First-principles data

PBEsol gives Ag2LuLiP2 (P-3m1, trigonal) an average volume per atom of 16.5 Å³ per atom.
r2SCAN predicts that TlKS3 (Cmc21, orthorhombic) has an average volume per atom of 27.0 Å³ per atom.
PET-OMat-S (machine-learned potential) gives InAl2Bi3 (Imm2) an average volume per atom of 35.7 Å³ per atom.
PBEsol gives ordered Mo1.5W0.5N (Pmm2, orthorhombic) an average volume per atom of 11.8 Å³ per atom.
In the lab, Cu2MgSiS4 (Pmn21) shows a volume of 18.83 Å³/atom (293 K, diffraction). r2SCAN gives wurtz-stannite Cu2MgSiS4 an average volume per atom of 18.6 Å³ per atom.
LDA predicts that TaPtSi (P63mc) has an average volume per atom of 15.0 Å³ per atom.
PBEsol gives InScLa (P4/nmm, tetragonal) an average volume per atom of 28.7 Å³ per atom.
Measurements on RbCuO (I4/mmm) find a volume of 22.04 Å³/atom (diffraction). PBEsol predicts that RbCuO (I4/mmm) has an average volume per atom of 21.3 Å³ per atom.
PBEsol gives SnB2TiO6 (R-3, rhombohedral) (+1.6% (11-20) biaxial strain) an average volume per atom of 11.3 Å³ per atom.
When In2O3 (R-3c) is measured, the volume is 12.61 Å³/atom (diffraction). r2SCAN+D3(BJ)-ATM predicts that Rh2O3(II)-type In2O3 has an average volume per atom of 12.3 Å³ per atom.
r2SCAN-L predicts that Y3MgC (Pm-3m, cubic) (uniaxial strain ∥ [110]: +2%) has an average volume per atom of 24.8 Å³ per atom.
LDA predicts that Si7C (Pmm2, orthorhombic) (uniaxial strain ∥ [010]: +1.2%) has an average volume per atom of 16.9 Å³ per atom.